First-principles data

monoclinic copper niobium oxide (CuNbO₃) in C2/m, no. 12, under biaxial strain of +3% in the (100) plane by r2SCAN+D3(BJ)-ATM => calculated bandgap 1.23 eV; vs expt.: unstrained CuNbO3 (monoclinic, C2/m): band gap 2.0 eV
monoclinic aluminum niobium oxide (AlNbO₄) in C2/c, no. 15 by HSE06 => calculated bandgap 4.46 eV
rhombohedral In₂Al₂P₃As in R3m, no. 160 by AK13 => calculated bandgap 1.92 eV
tetragonal B₂PAs in I-42d, no. 122, under uniaxial strain of -3% in the [110] direction by HSE06 => calculated bandgap 1.61 eV
monoclinic AlInGa₂N₂As₂ in Pm, no. 6, under biaxial strain of +4.5% in the (001) plane by HSE06 => calculated bandgap 0.52 eV
rhombohedral Pb₅S₂Se₂Te in R3m, no. 160, under uniaxial strain of +1% in the [0001] direction by PBEsol => calculated bandgap 0.20 eV
ZnGa2Se4 in I-42m, on the lattice of ZnIn2Se4 by LC-ωPBE => calculated bandgap 5.96 eV; vs expt.: unstrained ZnGa2Se4 (defective stannite, I-42m): band gap 2.44 eV (single crystal, 0 K, temperature-dependent optical absorption)
orthorhombic barium strontium hafnium oxide (BaSrHf₂O₆) in Imm2, no. 44 by HISS => calculated bandgap 6.33 eV
trigonal AlBP₂ in P3m1, no. 156, uniaxially strained by +2% along [11-20], zero transverse strain by HSE06 => calculated bandgap 1.15 eV
monoclinic Pt₂Ge₂TeS in P2₁, no. 4 by GW (G₀W₀@r2SCAN) => calculated bandgap 0.80 eV
chalcopyrite CdSiAs₂ in I-42d, no. 122 by LDA => calculated bandgap 0.64 eV; vs expt.: band gap 1.6 eV
orthorhombic Zr-Rh-Pd-Cu compound ZrRhPdCu in Pmmm, no. 47 by SCAN+rVV10 => calculated bandgap 0.00 eV
monoclinic SrBa₂PbTeSe₃ in Pm, no. 6 by GW (G₀W₀@HSE06) => calculated bandgap 3.31 eV
trigonal rubidium lithium iridium bromide (Rb₂LiIrBr₆) in P-3m1, no. 164, under biaxial strain of -1.2% in the (11-20) plane by HSE06 => calculated bandgap 3.11 eV
monoclinic ZrSn₃S₆Se₂ in C2/m, no. 12 by GW (G₀W₀@r2SCAN) => calculated bandgap 1.19 eV
tetragonal rubidium sodium magnesium phosphide (RbNaMg₂P₂) in P4mm, no. 99 by TPSS => calculated bandgap 1.39 eV
cubic lanthanum iron fluoride (LaFeF₆) in Fm-3m, no. 225, under biaxial strain of -0.8% in the (110) plane by HSE06 => calculated bandgap 5.18 eV
trigonal Cr-Fe-Ir compound Cr₂FeIr₉ in P-3m1, no. 164 by PBEsol+SOC => calculated bandgap 0.00 eV
monoclinic H₄SnP₂F₂ in C2/m, no. 12, under biaxial strain of -1% in the (001) plane by DD-PBE0 => calculated bandgap 2.89 eV
cubic Cu₃AsS₄ in P-43m, no. 215 by HSE06 (remark: doubtful) => calculated bandgap 0.39 eV; vs expt.: Cu3AsS4 (phase not stated): band gap 1.24 eV (298 K)
tetragonal MgBeGe₂P₄ in I-4, no. 82 by DD-RSH-CAM => calculated bandgap 1.94 eV
CeMg2Si2-type BaPd₂As₂ by HSE06 => calculated bandgap 0.00 eV; vs expt.: band gap 0 eV (a metal, no gap)
MgS in P42/mnm, -1% biaxial strain in the (110) plane by r²SCAN => calculated bandgap 4.13 eV
tetragonal Li₂ZnGeS₄ in I-42m, no. 121 by r²SCAN => calculated bandgap 2.62 eV; vs expt.: Li2ZnGeS4 (α, orthorhombic): band gap 4.07 eV
Li2ScGaS4 in I-4 by DD-r2SCANH => calculated bandgap 4.72 eV
RbMgInF4 in I4mm by rev-vdW-DF2 => calculated bandgap 3.26 eV
YIn2S3 in P-3m1, on the lattice of YSc2S3 by WC => calculated bandgap 0.00 eV
tetragonal Mo-Cu-Al compound MoCuAl in P4/nmm, no. 129 by HSE06 => calculated bandgap 0.00 eV
rhombohedral gadolinium gallium oxide (GdGa₃O₆) in R3, no. 146 by RS-DDH => calculated bandgap 4.92 eV
ZnZr3 in Cmcm, on the lattice of MgZr3 by HSE06 => calculated bandgap 0.00 eV
NbNi2 in P6/mmm, on the lattice of MoNi2 by HSE06 => calculated bandgap 0.00 eV
trigonal W₃VSi₂C₆ in P3m1, no. 156 by r2SCAN+SOC => calculated bandgap 0.00 eV